Simulation summary

Formula  Symmetry  System  Method  Remark  Result  lab value
FeCo₃  P4/mmm  (100) biaxial strain, ε∥ = +2%, ε⊥ = 0  PET-OMat-S (machine-learned potential)  -  elastic strain energy 11.09 meV/atom; average in-plane stress (tensile positive) 7.707 GPa  -
cubic perovskite PbZrO₃  -  -  RPBE  -  CBM effective mass 0.28 m_0  -
AlGaAs2  Pmc21  -  GFN1-xTB (tight binding)  -  volume per atom 22.8 Å³ per atom  -
AlNbO₄  Pbcn  biaxial ε∥ = +2.4%, (001) plane  r²SCAN  without LO-TO splitting  highest optical phonon frequency at Γ 828 1/cm  -
fcc Pb  -  -  PBEsol  -  density ρ 11.46 g/cm^3; average nearest-neighbor distance 3.488 Å; lattice parameter a 4.933 Å; mean Pb-site bond distance (CN = 12) 3.488 Å  density 11340 kg/m³ (sheet), a = 4.949 Å (293 K)
2H-SiC  P6₃mc  (0001) biaxial strain, ε∥ = +3%, ε⊥ = 0  PET-OMAD-S (machine-learned potential)  -  elastic strain energy 33.06 meV/atom; average in-plane stress (tensile positive) 15.93 GPa  -
antifluorite Mg₂Pb  -  -  PET-OMat-S (machine-learned potential)  -  volume per atom 27.5 Å³ per atom  volume 26.38 Å³/atom (293 K, diffraction)
In2GaAl3N6  P31c  -  PET-MAD-S 1.6+D3(BJ) (machine-learned potential)  -  incompressibility 188 GPa  -
fluorite-type CoSi2  Fm-3m  -  LDA  -  formation energy from the elements -0.62 eV per atom  formation enthalpy -24.6 kcal/mol (298 K)
AgCu₂Al  P3m1  at p = 5 GPa  EAM (force field)  -  volume per atom 13.9 Å³ per atom  -
KScTi2O6  Pmm2  at 15 GPa  PBEsol  -  volume per atom 11.1 Å³ per atom  -
Fe2CoNi  P2/m  -2.4% biaxial strain in the (100) plane, other dimensions held  PBE  -  calculated electronic band gap 0.00 eV  -
CrAsS₄  -  two-dimensional structure  PBEsol  not the ground state  largest local magnetic moment (spin contribution) 2.485 Bohr magnetons  -
ordered W₀.₅Mo₀.₅S₂  P3̄m1  biaxial ε∥ = -1%, (0001) plane  GFN1-xTB (tight binding)  -  volume per atom 17.0 Å³ per atom  -
PtSi4  P4/nbm  -3% uniaxial strain along [100]  MACE-MPA-0 (machine-learned potential)  -  elastic strain energy 6.120 meV/atom; uniaxial stress (tension positive) -4.052 GPa  -
Ru₃PtTiSi₅  P4mm  at the lattice parameters of Ru₃PtNiSi₅  r²SCAN  -  near-Fermi-level density of states (DOS, window half-width ≈ 0.2 eV) 0.240 states/eV per atom  -
Ru2FeV  Fm-3m  on the lattice of Ru2FeSn  PET-OMat-S (machine-learned potential)  -  Hill shear modulus 68.63 GPa; isotropic Young's modulus in the Voigt–Reuss–Hill (VRH) scheme 180.5 GPa; elastic stiffness constant C11 253.4 GPa; elastic stiffness constant C12 116.7 GPa; elastic stiffness constant C44 68.82 GPa; Poisson's ratio (Hill) 0.315  -
InN  P-6m2  started as WC type  PBE+D3(BJ)  -  density ρ 8.084 g/cm^3; average nearest-neighbor distance 2.371 Å; lattice parameter a 3.230 Å; c-axis lattice parameter 2.929 Å; shortest interatomic distance involving In 2.371 Å  InN (hexagonal, P63mc): density 6.88 g/cm³ (298 K)
Hf5Co4Ni  P4/mmm  +1% biaxial strain in the (001) plane  PBEsol  -  out-of-plane strain normal to (001) -0.944 %  -
Li₃Ge₂  P4/mbm  -  r²SCAN  -  density ρ 3.317 g/cm^3; average nearest-neighbor distance 2.604 Å; lattice parameter a 7.245 Å; average first-shell bond length around the Li site 2.729 Å  -
FeCoNi2B4  Pmm2  -  PET-OMat-S (machine-learned potential)  -  incompressibility 269 GPa  -
ordered In₁.₅Ga₀.₅O₃  R3  +4.5% [112̄0]/[0001] shear strain  PBE  -  average nearest-neighbor distance 2.066 Å; d_min(Ga–first shell) 1.985 Å; maximum distance from Ga to its first-shell neighbors 2.180 Å  -
BiSbO4  I41/a  at 2.5 GPa  PBE  -  ΔV/V -2.127 %  -
bcc K  -  -  r2SCAN+D4  -  near-Fermi-level density of states (DOS, window half-width ≈ 0.2 eV) 0.703 states/eV per atom; average Fermi velocity 8.890 10⁵ m/s; Hill shear modulus 1.30 GPa; isotropic Young's modulus in the Voigt–Reuss–Hill (VRH) scheme 3.49 GPa; elastic stiffness constant C11 4.15 GPa; elastic stiffness constant C12 3.35 GPa  shear modulus 0.9 GPa (Voigt-Reuss-Hill average of measured elastic constants), Young's modulus 3.4 GPa, C11 3.69 GPa (single crystal, 298 K), C12 3.18 GPa (single crystal, 298 K)
Zn₂Bi  I4₁/amd  -  PBEsol  -  density ρ 9.507 g/cm^3; average nearest-neighbor distance 2.893 Å; lattice parameter a 5.571 Å; c-axis lattice parameter 7.649 Å; mean Bi-site bond distance (CN = 16) 3.271 Å  -
HfSnS₄  P3m1  -  PBE  -  hole eff. mass (directional harmonic avg.) 0.817 m_0  -
CsCl-type AgF  -  biaxial ε∥ = +1%, (001) plane  LDA  doubtful  near-Fermi-level density of states (DOS, window half-width ≈ 0.2 eV) 0.148 states/eV per atom  -
NaCu₂NiF₇  C2/c  -  r²SCAN  -  largest local magnetic moment (spin contribution) 1.730 Bohr magnetons  -
Ti₂Zr₂MoC₅  R3m  -  r²SCAN  -  near-Fermi-level density of states (DOS, window half-width ≈ 0.2 eV) 0.220 states/eV per atom  -
ordered Hf₀.₅Zr₀.₅O₂  P4̄m2  -  PBEsol  -  calculated electronic band gap 4.20 eV  -
Mn₃Sn₃GeO₈  P1  -  PBE+U  -  largest local magnetic moment (spin contribution) 4.570 Bohr magnetons  -
B2 CoFe  Pm3̄m  uniaxial [110] strain of -2%  PBE  -  near-Fermi-level density of states (DOS, window half-width ≈ 0.2 eV) 0.724 states/eV per atom; average Fermi velocity 3.425 10⁵ m/s; electron spin polarization in an energy window around EF -62.19 %; largest local magnetic moment (spin contribution) 2.757 Bohr magnetons; elastic strain energy 3.526 meV/atom; uniaxial stress (tension positive) -4.664 GPa  unstrained CoFe (Pm-3m): ordered moment 2.9 μB (for Fe)